Formula	Space group	System	Theory	Remark	Calculated band gap [eV]	experiment
LiScHfZrO6	I-4	-	DFT (r2SCAN)	-	3.50	-
MnTiO3-I	-	(0001)-plane biaxial strain: -4.5%, cell clamped out of plane	hybrid DFT (HSE06)	-	2.39	-
t-Te	-	+2% strain applied along the [1-100] axis	LDA (VWN)	doubtful: the gap is so narrow that the bands may be crossed or inverted	0.02	unstrained Te (P3221): band gap 0.33 eV
Ga3AlO6	R3	ε_biax = +2% in the (0001) plane	PBE0@PBE	-	4.99	Al0.5Ga1.5O3 (alloy, monoclinic beta, C2/m): band gap 5.15 eV (film, XPS energy loss onset)